Experiment gives LaCoO3 (R-3c) a band gap of 0.6 eV (rhombohedral distorted perovskite). Within HSE06, rhombohedral perovskite LaCoO<sub>3</sub> is found to have a theoretical smallest direct gap of 2.674 eV.